{"formula": "Ta₂W₂O₁₁", "sg": "R3̄m, No. 166", "xc": "r2SCAN+rVV10", "E_form [eV per atom]": -2.65}
{"formula": "SrGaAsO", "sg": "Cmcm", "xc": "r2SCAN+rVV10", "E_form [eV per atom]": -1.66}
{"formula": "Nd₄C₂O", "sg": "R3̄m, No. 166", "xc": "r2SCAN+D4", "E_form [eV per atom]": -1.10}
{"formula": "Cd₂SnGeP₄", "sg": "I4̄, No. 82", "xc": "r2SCAN meta-GGA", "E_form [eV per atom]": -0.17}
{"formula": "La₃OsO₇", "sg": "Cmcm, No. 63", "xc": "r2SCAN meta-GGA", "E_form [eV per atom]": -2.99}
{"formula": "Nb₄N₅", "sg": "I4/m, No. 87", "xc": "r2SCAN+rVV10", "E_form [eV per atom]": -1.30}
{"formula": "K₄BaTa₆Si₄O₂₆", "sg": "Amm2, No. 38", "xc": "r2SCAN meta-GGA", "E_form [eV per atom]": -3.06}
{"formula": "LiMg₂₆Se₂₇", "sg": "Fm3̄m, No. 225", "xc": "B3LYP", "E_form [eV per atom]": -1.43}
{"formula": "hawleyite (cadmium(II) sulfide)", "xc": "r2SCAN+rVV10", "E_form [eV per atom]": -0.78, "lab value": "formation enthalpy = -147.6 kJ/mol (powder, 298 K, oxide melt drop solution calorimetry)"}
{"formula": "Hg₃CdTe₄", "sg": "P4̄3m, No. 215", "xc": "r2SCAN meta-GGA", "E_form [eV per atom]": -0.29}
{"formula": "La₅CuAg₄", "sg": "P4/mmm, No. 123", "xc": "r2SCAN meta-GGA", "E_form [eV per atom]": -0.23}
{"formula": "CoPd₂", "sg": "Immm, No. 71", "xc": "r2SCAN meta-GGA", "E_form [eV per atom]": 0.01}
{"formula": "Sc₁₀Ga₃Sb₃", "sg": "P6̄2m, No. 189", "xc": "r2SCAN+rVV10", "E_form [eV per atom]": -0.82}
{"formula": "Li₂Mn₃I₈", "sg": "R3̄m, No. 166", "xc": "r2SCAN+rVV10", "E_form [eV per atom]": -0.98}
{"formula": "Cu₁₆GeSi₇Se₁₆S₈", "sg": "Pm, No. 6", "xc": "r2SCANh", "E_form [eV per atom]": -0.44}
{"formula": "germanium(IV) sulfide (GeS₂)", "sg": "I4̄2d, No. 122", "xc": "r2SCAN meta-GGA", "E_form [eV per atom]": -0.39, "lab value": "GeS2 (P21/c): formation enthalpy = -125 kJ/mol (at 298 K, by fluorine bomb calorimetry)"}